DFT results

Within N12-SX, the BrO₄Rb (100) surface [Pnma] (9.4 Å thick) is found to have a calculated band gap of 5.78 eV.
the Ag-Cu-In compound Ag₂Cu₂In [R3̄m] was studied in HSE12s, where its calculated band gap equals 0.00 eV.
Within HSE06, the (0001) surface plane of RbMo₃Se₃ (rubidium molybdenum selenide) [P6₃/m] (8.9 Å thick) is found to have a calculated band gap of 0.69 eV.
The (110) surface of MgHgTe2 [I-42d] (13.7 Å film) was studied in LDA, where its calculated band gap equals 1.22 eV.
Measurements on bulk OsSi2 (Cmce) find a band gap of 1.4 eV (thermal activation of high-temperature resistivity). The (001) surface plane of OsSi₂ (osmium silicide) [Cmce] (10.3 Å thick) was studied in HSE06, where its calculated band gap equals 0.00 eV.
The (11-20) surface of V4ZnAlC2 [P-6m2] (7.2 Å film) was studied in r2SCAN, where its calculated band gap equals 0.00 eV.
When bulk FeAl (Pm-3m) is measured, the band gap is 0 eV (metallic, no gap). Within r2SCAN+rVV10, the (001) surface of FeAl [Imma] (12.2 Å film) is found to have a calculated band gap of 0.00 eV.
The (100) surface plane of RbAgO₂ (rubidium silver oxide) [Cmcm] (11.6 Å thick) was studied in HSE06, where its calculated band gap equals 2.27 eV.
As measured, bulk As (amorphous) has a band gap of 1.18 eV (300 K). Within GW (G0W0 from HSE06), a sheet of gray As [R-3m] (1 layer) is found to have a calculated band gap of 3.18 eV.
Within HSE03, Al₂NP [Pmn2₁] is found to have a calculated band gap of 0.87 eV.
The (010) surface of WRuCu2Al6 [Amm2] (6.4 Å film) was studied in SOGGA, where its calculated band gap equals 0.00 eV.
Within r2SCAN, the (10-11) surface of Ag3CuIn3 [P63/mmc] (7.6 Å film) is found to have a calculated band gap of 0.00 eV.
The (110) surface of ZrNbO4 [I41md] (9.6 Å film) was studied in HSE06, where its calculated band gap equals 0.71 eV.
Within HSE06, the (110) surface plane of Ti-Mo compound TiMo₂ [I4/mmm] (4.4 Å thick) is found to have a calculated band gap of 0.00 eV.
The (101) surface plane of Ag₂HgBr₄ (silver mercury bromide) [I4̄2m] (10.7 Å thick) was studied in r2SCAN, where its calculated band gap equals 1.95 eV.
The (100) surface plane of Fr₂AgAuCl₆ (francium silver gold chloride) [I4/mmm] (14.5 Å thick) was studied in r2SCAN+rVV10, where its calculated band gap equals 1.44 eV.